Calculated properties

Th3As4 (R-3m) by optB86b-vdW → computed VBM–CBM gap 0.0 eV [measured: Th3As4 (I-43d): band gap = 0.43 eV (experimental value quoted from the Gmelin handbook)]